Simulation summary

With MACE-MPA-0 (machine-learned potential), we obtain for MgZrMn4 in #216 (remark: without LO-TO splitting) a highest Γ-point phonon frequency of 266 cm^-1.
With GGA-PBEsol, we obtain for CdSiPBi in #24 (uniaxial strain ∥ [010]: +2.4%, transverse dimensions constant) (remark: without LO-TO splitting) a highest Γ-point phonon frequency of 401 cm^-1.
Calculations on SrMgZrPt2 in #119 with vdW-DF2 (remark: without LO-TO splitting) yield a highest Γ-point phonon frequency of 266 cm^-1.
Calculations on Cd3Sn3S4Se2 in P3m1 (on the lattice of Pb3Sn3S4Se2) with r²SCAN (remark: doubtful: the cells may differ in a second way, such as a distortion that only some of them made, so their differences needn't come from the stated change; without LO-TO splitting) yield a highest Γ-point phonon frequency of 221 cm^-1.
Calculations on aluminium antimonide with DFT-LDA (remark: without LO-TO splitting) yield a highest Γ-point phonon frequency of 316 cm^-1. Measurements on it find a highest zone-centre phonon of 319 cm⁻¹ (infrared reststrahlen reflectivity).
Calculations on dicalcium cuprate in #71 (+2% biaxial strain parallel to (100), zero out-of-plane strain) with CHGNet 0.3.0 (machine-learned potential) (remark: without LO-TO splitting) yield a highest Γ-point phonon frequency of 506 cm^-1. As measured, unstrained Ca2CuO3 (Immm) has a highest zone-centre phonon of 670 cm⁻¹ (powder, FTIR transmission).
With rVV10, we obtain for ordered Hf0.2Ti0.8S0.8Se1.2 in #156 (uniaxial [1-100] strain of -2.4%) (remark: without LO-TO splitting) a highest Γ-point phonon frequency of 346 cm^-1.
Calculations on KHI2 in #140 (+1.5% (001) biaxial strain) with HSE (remark: without LO-TO splitting) yield a highest Γ-point phonon frequency of 674 cm^-1.
With MACE-MPA-0 (machine-learned potential), we obtain for LaAgOSe in #129 (uniaxial strain ∥ [001]: +2%, transverse dimensions constant) (remark: without LO-TO splitting) a highest Γ-point phonon frequency of 420 cm^-1.
Calculations on RbK2H2F in I4/mmm with r²SCAN (remark: without LO-TO splitting) yield a highest Γ-point phonon frequency of 760 cm^-1.
Calculations on ordered In0.5Al0.5P in #160 (+2% (11-20) biaxial strain) with GGA-PBEsol (remark: without LO-TO splitting) yield a highest Γ-point phonon frequency of 420 cm^-1.
With r²SCAN+D3(BJ), we obtain for Bi3SbSe2Te4 in #160 (uniaxial [1-100] strain of -1.5%) (remark: without LO-TO splitting) a highest Γ-point phonon frequency of 177 cm^-1.
With r²SCAN, we obtain for Cu2CdSnSTe3 in Cm (at 2 GPa) (remark: without LO-TO splitting) a highest Γ-point phonon frequency of 304 cm^-1.
With MACE-MPA-0 (machine-learned potential), we obtain for PtNi2Zn in #119 (remark: without LO-TO splitting) a highest Γ-point phonon frequency of 228 cm^-1.
With MACE-MPA-0 (machine-learned potential), we obtain for ZrAgGa in #107 (remark: without LO-TO splitting) a highest Γ-point phonon frequency of 171 cm^-1.
With HISS, we obtain for Ti2ZrNi in P4/mmm (remark: without LO-TO splitting) a highest Γ-point phonon frequency of 269 cm^-1.
Calculations on ordered Rb0.5K0.5SbF4 in #5 with PET-MAD-S 1.6 (machine-learned potential) (remark: without LO-TO splitting) yield a highest Γ-point phonon frequency of 552 cm^-1.
Calculations on Zr3GeO8 in #121 (+2% biaxial strain parallel to (110), zero out-of-plane strain) with GGA-PBEsol (remark: without LO-TO splitting) yield a highest Γ-point phonon frequency of 713 cm^-1.
With GGA-PBEsol, we obtain for ordered Ba0.5Ca0.5N2 in #5 (-2% (001) biaxial strain) (remark: without LO-TO splitting) a highest Γ-point phonon frequency of 1602 cm^-1.
With GGA-PBEsol, we obtain for CdSb2PbO6 in #146 (remark: without LO-TO splitting) a highest Γ-point phonon frequency of 608 cm^-1.
Calculations on CoSb2-type iridium dinitride (uniaxial [100] strain of +1.5%) with B3LYP+SOC (remark: without LO-TO splitting) yield a highest Γ-point phonon frequency of 888 cm^-1.
Calculations on MgGeP2O8 in #12 (uniaxial [001] strain of -1%) with GGA-PBEsol (remark: without LO-TO splitting) yield a highest Γ-point phonon frequency of 1223 cm^-1.
Calculations on YMnPb in #194 (same cell size and shape as ScMnPb) with HISS (remark: doubtful; without LO-TO splitting) yield a highest Γ-point phonon frequency of 204 cm^-1.
With r²SCAN, we obtain for CdZn2S3 in #186 (remark: without LO-TO splitting) a highest Γ-point phonon frequency of 345 cm^-1.